Calculated properties

Calculations on ScZr2N3 (P-3m1) with SOGGA yield a volume per atom of 11.5 A^3/atom.
Calculations on LaBr2I (Cmcm) with r²SCAN yield a B0 of 16 GPa.
Calculations on InGaAlN3 (P3m1) with PBEsol (remark: doubtful) yield a static relative permittivity of 11.5.
Calculations on LiMgCuSn (F-43m) with PET-OMAD-S (machine-learned potential) yield a volume per atom of 16.2 A^3/atom.
Experiment gives SrSiO3 (C2/c) a volume of 14.92 Å³/atom (293 K, diffraction). Calculations on strontium metasilicate (Pm-3m) with r²SCAN yield a volume per atom of 9.8 A^3/atom.
With LDA, we obtain for RuAl (P213) (on the lattice of PtAl) a density of electronic states g(E) within roughly 0.2 eV on either side of the Fermi level of 0.804 states/eV per atom.
Calculations on Cu2HgSiSeTe3 (Cm) with HSE06 yield a volume per atom of 26.8 A^3/atom.
With r²SCAN, we obtain for Al6Si5 (R-3c) (-2.4% (0001) biaxial strain) (remark: without LO-TO splitting) a top zone-centre optical mode of 449 cm^-1.
Calculations on B19 TiPt (Pmma) (+1.5% uniaxial strain along [001]) with PET-OMat-S (machine-learned potential) (remark: without LO-TO splitting) yield a top zone-centre optical mode of 238 cm^-1.
Calculations on Cu2AgAu (P2/m) (in the unit cell of Pd2AgAu) with r²SCAN yield a ⟨dNN⟩ of 2.828 Å and a ⟨d⟩ from the Cu site to its 12 NNs of 2.832 Å.
With GAM, we obtain for dititanium carbide (P-3m1) a density of electronic states g(E) within roughly 0.4 eV on either side of the Fermi level of 0.820 states/eV per atom.
With MACE-MPA-0 (machine-learned potential), we obtain for CaAu2 (Imma) a formation energy from the elements of -0.72 eV/atom.
With HSE06, we obtain for Mn2CoZn (P4mm) a volume per atom of 15.4 A^3/atom.
Calculations on ordered Zr0.5Ti1.5Pd (Amm2) with HSE06 yield a vL (polycrystal) of 5.467 km s⁻¹, a polycrystalline shear wave velocity of 2.744 km s⁻¹ and a ΘD (elastic) of 356.8 K.
With PBEsol, we obtain for VNi (P4/mmm) a density of electronic states g(E) within roughly 0.2 eV on either side of the Fermi level of 0.904 states/eV per atom, a mean Fermi speed of 3.706 10⁵ m/s, an isotropic shear modulus μ (Hill approximation) of 90.22 GPa, a Young's modulus E in the Hill approximation of 239.0 GPa, a second-order elastic constant C11 of 405.9 GPa and a second-order elastic constant C12 of 105.6 GPa.
Calculations on NbRu2Cu (P4/mmm) with PBEsol+SOC yield a density of electronic states g(E) within roughly 0.2 eV on either side of the Fermi level of 1.032 states/eV per atom.
Calculations on Ca6HfSe5S3 (Fmm2) with r²SCAN yield a formation energy from the elements of -2.23 eV/atom.
Calculations on BiIn2SbTe6 (Pm) (biaxially strained by +3% in the (001) plane, cell otherwise fixed) with HSE06+D3(BJ) yield a calculated band gap Eg of 0.62 eV.
Calculations on ordered Mg0.5Zn0.5RhGa (P-3m1) with PBEsol yield a volume per atom of 14.2 A^3/atom.
Calculations on BiSb3P4Se4 (P1) with rVV10 yield an isotropic shear modulus μ (Hill approximation) of 11.04 GPa, a Young's modulus E in the Hill approximation of 28.13 GPa and a ν (Hill average) of 0.275.
Calculations on HgPbSe (P3m1) with r²SCAN yield an isotropic shear modulus μ (Hill approximation) of 8.24 GPa, a Young's modulus E in the Hill approximation of 21.83 GPa, a second-order elastic constant C11 of 45.84 GPa, a second-order elastic constant C12 of 20.15 GPa and a second-order elastic constant C13 of 15.58 GPa.
Calculations on BaPb2MgO (P4/mmm) with WC yield a second-order elastic constant C33 of 137.6 GPa, a second-order elastic constant C44 of 14.33 GPa, a ν (Hill average) of 0.295, a vL (polycrystal) of 3.328 km s⁻¹, a polycrystalline shear wave velocity of 1.794 km s⁻¹ and a ΘD (elastic) of 199.2 K.
Calculations on MgLaAuP2 (P3m1) with PBEsol yield a second-order elastic constant C13 of 51.30 GPa, a second-order elastic constant C33 of 135.2 GPa, a second-order elastic constant C44 of 32.70 GPa, a ν (Hill average) of 0.284, a vL (polycrystal) of 4.617 km s⁻¹ and a polycrystalline shear wave velocity of 2.534 km s⁻¹.
With PBEsol, we obtain for BSiSbN4 (R3) a formation energy from the elements of -0.40 eV/atom.
Calculations on LiCu2VS3Se (Cm) with HSEsol yield a volume per atom of 21.7 A^3/atom.
With vdW-DF3-opt2, we obtain for ordered MgS0.5Se0.25Te0.25 (R3m) a formation energy from the elements of -1.29 eV/atom.
Calculations on Sc2TiTe4 (Cmmm) with HSE12 yield a volume per atom of 27.9 A^3/atom.
With LDA, we obtain for V2Ta3 (R-3m) (in the unit cell of V2Mo3) a density of electronic states g(E) within roughly 0.2 eV on either side of the Fermi level of 1.286 states/eV per atom.
Calculations on ordered Sc0.5In0.5N (P4/nmm) (-0.75% (001) biaxial strain) with HSE06 yield a calculated band gap Eg of 1.52 eV.
With r²SCAN, we obtain for Rb2AuAs (Cmcm) a lowest Γ-point phonon frequency excluding acoustic modes (imaginary reported as negative) of 39.95 cm^-1.
With GW (G₀W₀@r²SCAN), we obtain for indium pyrosilicate (C2/m) a calculated direct band gap of 5.333 eV.
Calculations on 2H-niobium(IV) sulfide (+2.4% (0001) biaxial strain) with GFN1-xTB (tight binding) (remark: doubtful: it relaxed to a cell whose proportions differ from the given one's by over 8%) yield a density of electronic states g(E) within roughly 0.2 eV on either side of the Fermi level of 1.537 states/eV per atom, an energy difference ΔE with respect to the unstrained lattice of 9.043 meV atom⁻¹ and a mean in-plane stress (negative in compression) of 3.206 GPa.